At the HSE12 level, gold substituting for zinc (site 4 of 4) in ordered Cd0.5Zn0.5Se0.875Te0.125 (space group Pm) (1 out of 8) (remark: doubtful: a missing or small moment may come from starting with too little spin, or none) shows a calculated width of the largest electronic gap close to EF of 1.546 eV, a M_tot per cell of 0.000 μ_B and a maximum site-projected spin moment of 0.000 μ_B.
According to r²SCAN, ordered Ga0.75Al0.25Sb (space group Pm) has an a-axis lattice constant of 7.140 Å, a length of lattice vector b of 4.334 Å and a cell length c of 7.494 Å.
According to rev-vdW-DF2, platinum substituting for palladium in LaPdP (space group P6_3/mmc) (1 out of 8) (remark: doubtful: it includes the strain energy of another functional's geometry) has a ΔE_sub of -0.22 eV.
According to GGA-PBEsol, a (11-20)-oriented SrAs surface (space group P-6m2) (9.6 Å thick) (remark: doubtful) has a density of states within about 0.2 eV of the Fermi energy of 0.341 states/eV per atom.
According to GGA-PBEsol, stillwellite-type SrBPO5 (space group P3221) has a volume per atom of 11.5 A^3/atom. As measured, it has a volume of 11.54 Å³/atom (diffraction).
At the r²SCAN level, indium substituting for aluminum in Nb2Cr3Al (space group R-3m) (1 out of 4) shows an a-axis lattice constant of 4.834 Å, a cell length c of 12.79 Å, a ⟨d⟩ from the doped site to its 12 NNs of 2.747 Å and an atomic volume change ΔΩ/Ω0 of 1.844 %.
At the LDA level, InGa3Sc2N6 (space group R3) shows a calculated bandgap energy of 1.90 eV.
At the GGA-PBEsol level, a (11-20)-oriented SrCu3 surface (space group R-3m) (6.2 Å thick) shows a density of states within about 0.2 eV of the Fermi energy of 0.386 states/eV per atom.
At the rVV10 level, TeS (space group C2) (remark: doubtful: it relaxed to a cell whose proportions differ from the given one's by over 8%) shows a modulus of rigidity (Hill average) of 12.18 GPa, a Hill Young's modulus EH of 31.22 GPa, a mixing energy relative to S and Te in the P3221 structure of 14.02 meV/atom and a Poisson's ratio (Hill) of 0.282.
At the GGA-PBEsol level, U2BiN2 (space group I4/mmm) shows a net magnetic moment μ of 0.60 μ_B/atom.
At the r2SCAN+SOC level, a (10-11)-oriented AlB2-type HfB2 surface (14.9 Å thick) shows a density of states within about 0.2 eV of the Fermi energy of 0.169 states/eV per atom.
At the PET-OMAD-S (machine-learned potential) level, a neutral iridium-on-platinum antisite in LaIr3Pt2 (space group P6/mmm) (36-atom simulation cell, with respect to the elemental phases) shows a defect formation enthalpy ΔHf of 0.63 eV.
At the r2SCAN+SOC level, the (110) surface of Sc3Zr (space group P4/mmm) (11.3 Å film) (remark: doubtful: it includes the strain energy of another functional's geometry) shows a surface energy σ of 1.27 J/m².
According to HSE, a (001)-oriented Hf2NiGe2 surface (space group C2/m) (8.5 Å thick) has a density of states within about 0.2 eV of the Fermi energy of 0.703 states/eV per atom.
At the HSE level, In4Al2P2Sb3As (space group Pm) shows an absorption edge at α = 10 μm⁻¹ of 2.101 eV, a reflectance at 589 nm of 35.85 %, a 589 nm refractive index of 3.924, an extinction coefficient at 589 nm of 0.472, a 193 nm refractive index of 1.078 and an extinction coefficient at 193 nm of 2.480.
At the AM05 level, the (110) surface of CaZnP (space group C2/m) (7.4 Å film) (remark: doubtful: the gap is so narrow that the bands may be crossed or inverted) shows a calculated bandgap energy of 0.14 eV.
According to WC, a (110)-oriented ordered TaW0.5Mo0.5 surface (space group P4/mmm) (4.5 Å thick) has a work function φ of 4.34 eV.
According to PET-OMat-S (machine-learned potential), Fe6Co2Pt (space group Immm) (remark: doubtful: the cell and its end members may not have kept one structure) has an enthalpy of mixing ΔH_mix from the I4/mmm end members Co8Pt and Fe8Pt of -23.76 meV/atom.
At the MGGAC level, SrAuIn (space group Pnma) shows a density of states within about 0.4 eV of the Fermi energy of 0.465 states/eV per atom.
According to LDA, the (001) surface of NbMo2 (space group I4/mmm) (19.1 Å film) (remark: doubtful: it includes the strain energy of another functional's geometry) has a surface energy σ of 4.08 J/m².
At the PET-OMat-S (machine-learned potential) level, Ca2AuP (space group Cm) shows a bulk modulus of 37 GPa.
At the PET-OMat-S (machine-learned potential) level, CdIn2SnAs3P (space group Cm) shows a modulus of rigidity (Hill average) of 25.23 GPa, a Hill Young's modulus EH of 64.73 GPa, a maximum phonon frequency at Γ (simulation cell) of 299.1 cm⁻¹, an enthalpy of mixing ΔH_mix from the I-42m end members CdIn2SnAs4 and CdIn2SnP4 of 2.732 meV/atom, a Poisson's ratio (Hill) of 0.283 and a longitudinal sound velocity vl (polycrystalline) of 4.015 km s⁻¹.
At the HSE level, a (010)-oriented Hf4O surface (space group Fdd2) (13.9 Å thick) shows a calculated bandgap energy of 0.00 eV.
According to r²SCAN, ordered In0.8Al0.2N (space group I-4m2) has a volume per atom of 14.4 A^3/atom.